rVV10 run on SiGeTe2I2 (P-1) (remark: doubtful: it relaxed to a cell whose proportions differ from the given one's by over 8%) finished: enthalpy of formation = -0.28 eV/atom
HSE06+D3(BJ) run on W3MoS2Se6 (P3m1), +1.5% biaxial strain in the (0001) plane finished: mean atomic volume = 18.8 A^3/atom
r2SCAN+rVV10 run on MnCo2Pb3 (Cmmm) finished: total magnetic moment per atom = 1.20 Bohr magnetons per atom
r²SCAN run on ZrCoPtZn (F-43m), cell parameters taken from ZrCoNiZn finished: mean density of states in a window of roughly ±0.2 eV centred on E_F = 0.282 states/eV per atom, mean carrier speed at the Fermi energy = 4.954 10⁵ m/s, DOS spin polarization near E_F = 88.32 %, maximum local spin moment = 1.257 μB
HSE06 run on double perovskite MgLa2GeO6 finished: calculated direct band gap = 6.269 eV
HSE06 run on NaNbO3 (P4mm) finished: mean atomic volume = 12.3 A^3/atom; vs experiment: NaNbO3 (Pbcm): volume 11.88 Å³/atom (diffraction)
r2SCAN+rVV10 run on BaInGa3 (I-4m2) finished: enthalpy of formation = -0.51 eV/atom
vdW-DF3-opt1 run on Ti3InZn2 (P4/mmm) (remark: doubtful: it includes the strain energy of another functional's geometry) finished: enthalpy of formation = -0.21 eV/atom
r²SCAN run on Zr4CN (Cmmm), ε_biax = +1% in the (010) plane (remark: without LO-TO splitting) finished: ω_max(Γ) = 584 cm-1
PBEsol+D3(BJ) run on BaMgO2 (P4/nmm) finished: calculated band-gap energy = 2.74 eV
CAM-B3LYP+SOC run on Li2CdPbO4 (I-42m) finished: calculated band-gap energy = 4.92 eV
r²SCAN run on marcasite-type OsSb2 finished: enthalpy of formation = -0.08 eV/atom; vs experiment: formation enthalpy -22.2 kJ/mol, or -0.0767 eV/atom (powder, high-temperature direct synthesis calorimetry)
TM run on W3As4 (I4/mmm) finished: mean density of states in a window of roughly ±0.2 eV centred on E_F = 0.581 states/eV per atom
r²SCAN run on YPdGa2Al4 (P4/mmm) finished: mean density of states in a window of roughly ±0.2 eV centred on E_F = 0.175 states/eV per atom
PBEsol run on BaMgTiSe4 (P4/nbm) finished: C13 = 13.49 GPa, C33 = 63.02 GPa, C44 = 6.68 GPa, polycrystalline Poisson's ratio ν (Hill average) = 0.316, v_L (polycrystal) = 3.169 km s⁻¹, polycrystalline shear wave velocity = 1.644 km s⁻¹
HSE12s run on WPt5 (P-62m), at 4.5 GPa finished: calculated band-gap energy = 0.00 eV
PBEsol run on ScSi (Cmcm), cell parameters taken from YSi finished: mean density of states in a window of roughly ±0.2 eV centred on E_F = 0.605 states/eV per atom, mean carrier speed at the Fermi energy = 3.763 10⁵ m/s
HSE06 run on LiPtIn2 (Fm-3m) finished: mean density of states in a window of roughly ±0.2 eV centred on E_F = 0.202 states/eV per atom, mean carrier speed at the Fermi energy = 13.47 10⁵ m/s
PBEsol run on Nb3PtN (Pmmm) finished: compression modulus = 222 GPa
HSE06+BSE run on MgTe (R-3m), -2% uniaxial strain parallel to [11-20] finished: refractive index at λ = 589 nm from the Bethe–Salpeter equation = 2.632
r²SCAN run on K3NaN4I2 (Cm) (remark: without LO-TO splitting) finished: ω_max(Γ) = 1939 cm-1
HISS run on La2Au4ZnGaIn2 (C222) finished: mean atomic volume = 22.6 A^3/atom
HSE06 run on Sc2C (P-3m1), ε_biax = -1% in the (0001) plane finished: mean atomic volume = 17.6 A^3/atom
SCAN run on Y6InBiC2 (Fm-3m) finished: mean atomic volume = 23.5 A^3/atom
PET-MAD-S 1.6 (machine-learned potential) run on Hg3Se2Te (Imm2) finished: lowest ω_opt(Γ) (< 0 if imaginary) = 21.15 cm-1
r²SCAN run on ZnIn3PTe4 (P1) finished: lowest ω_opt(Γ) (< 0 if imaginary) = 55.94 cm-1
r²SCAN run on K2TeI6 (Fm-3m) finished: effective mass of electrons = 0.28 mₑ
SevenNet-0 (machine-learned potential) run on ZrIrNiSi2 (I-4m2), cell parameters taken from ZrCoNiSi2 (remark: without LO-TO splitting) finished: ω_max(Γ) = 582 cm-1
r²SCAN run on MgV2S4O2 (Cm) (remark: doubtful: the cell and its end members may not have kept one structure) finished: MgV2O6–MgV2S6 mixing energy (C2/m endmembers as reference) = 54.79 meV atom⁻¹
HSEsol run on Hg2ZnSe3 (P3m1), pressure: 4 GPa finished: calculated direct band gap = 0.450 eV
HSE06 run on Mg5CdZn2O8 (P4/mmm), pressure: 5 GPa finished: volume change = -2.810 %
rVV10 run on SeO2 (P42/mbc) finished: lowest ω_opt(Γ) (< 0 if imaginary) = 23.23 cm-1